Calculated properties

With evGW0 from r²SCAN, we obtain for Sc₆WO₁₂ in #148 an E_g^dir (evGW₀) of 5.42 eV.

With evGW0 from r²SCAN, we obtain for rutile (TiO₂) an E_g^dir (evGW₀) of 3.75 eV. As measured, it has a smallest direct gap of 3.2 eV (rutile).

Calculations on CsCuO₂ in #63 with evGW0 from r²SCAN yield an E_g^dir (evGW₀) of 4.16 eV.

Calculations on Pb₂ZrS₄ in #55 with evGW0 from r²SCAN yield an E_g^dir (evGW₀) of 2.19 eV.

With evGW0 from r²SCAN, we obtain for Sr₂CaMoO₆ in #87 an E_g^dir (evGW₀) of 4.53 eV. Measurements on Sr2CaMoO6 (P21/c) find an optical gap of 2.7 eV (at room temperature, from the onset of optical absorption).

Calculations on ordered HgSn₀.₅Si₀.₅P₂ in #82 with evGW0 from r²SCAN yield an E_g^dir (evGW₀) of 1.21 eV.

With evGW0 from r²SCAN, we obtain for HgBeS₂ in #122 an E_g^dir (evGW₀) of 2.92 eV.

With evGW0 from r²SCAN, we obtain for MgAl₂GeN₄ in #31 an E_g^dir (evGW₀) of 5.67 eV.

Calculations on LiSrSb in #62 with evGW0 from r²SCAN yield an E_g^dir (evGW₀) of 1.69 eV.

With evGW0 from r²SCAN, we obtain for Sr₂Sn in #62 an E_g^dir (evGW₀) of 0.80 eV.

With evGW0 from r²SCAN, we obtain for Mg₃TeSe₂ in #9 an E_g^dir (evGW₀) of 4.27 eV.

Calculations on chalcopyrite ZnSiAs₂ with evGW0 from r²SCAN yield an E_g^dir (evGW₀) of 1.96 eV. In the lab, it shows a smallest direct gap of 2.13 eV (300 K, A transition, electroreflectance).